Simulation summary

Formula  Symmetry  Case  Functional  Remark  Result  lab value
aluminum tantalate  I41md  neutral Ta on the Al site, 36-site supercell  HSE06@PBE  -  computed widest gap near the Fermi level 3.273 eV; computed gap between filled and empty levels 1.018 eV  -
Mg7 O8 Zn1  Cmmm  neutral Mg vacancy (site 1 of 3), 32-site supercell  LDA  doubtful: the moment doesn't fit the electron count, so bands are partly filled on this k-mesh  computed widest gap near the Fermi level 4.119 eV; computed gap between filled and empty levels 0.000 eV  -
O3-LCO  -  -  HSEsol  -  computed widest gap near the Fermi level 4.117 eV; computed gap between filled and empty levels 4.117 eV  -
rutile germania  -  neutral O vacancy, 48-site supercell  PBEsol  -  computed widest gap near the Fermi level 1.660 eV; computed gap between filled and empty levels 1.660 eV  undoped GeO2 (rutile, P42/mnm): optical gap 5.35 eV (direct-allowed transition)
Cd5 Se2 Te3  I-4m2  Sb-on-Cd substitution (next to 4 Te), 10% Sb doping  PBE+D3  -  computed widest gap near the Fermi level 0.236 eV; computed gap between filled and empty levels 0.000 eV  undoped CdSe0.4Te0.6 (alloy): band gap 1.32 eV (minimum of gap versus composition)
2H-MoS2  P63/mmc  -  PBE+D3(BJ)  -  computed widest gap near the Fermi level 0.779 eV; computed gap between filled and empty levels 0.779 eV  -
Hf2 O8 Si1 Ti1  Cmm2  -  PBE  -  computed widest gap near the Fermi level 2.102 eV; computed gap between filled and empty levels 2.102 eV  -
Co1 Cu1 Ge2 Hf2  R3m  -  SCAN  -  computed widest gap near the Fermi level 0.904 eV; computed gap between filled and empty levels 0.904 eV  -
Cd1 S3 Se1 Zn3  Cm  -  PBE  -  computed widest gap near the Fermi level 1.506 eV; computed gap between filled and empty levels 1.506 eV  -
tetragonal rutile tin dioxide  -  neutral O vacancy, 24-site supercell  PBE+D3  -  computed widest gap near the Fermi level 1.048 eV; computed gap between filled and empty levels 1.048 eV  undoped SnO2 (rutile, P42/mnm): band gap 3.5 eV
Ga1 In1 S2  P-6m2  neutral Ga on the In site, 32-site supercell  HSE06@PBE  doubtful  computed widest gap near the Fermi level 1.770 eV  -
S1 Se1 W1  P3m1  -  PBE+D3(BJ)  -  computed widest gap near the Fermi level 0.529 eV; computed gap between filled and empty levels 0.529 eV  S1 Se1 W1 (P3m1): optical gap 1.9 eV (film, 1 layer, 0 K, photoluminescence)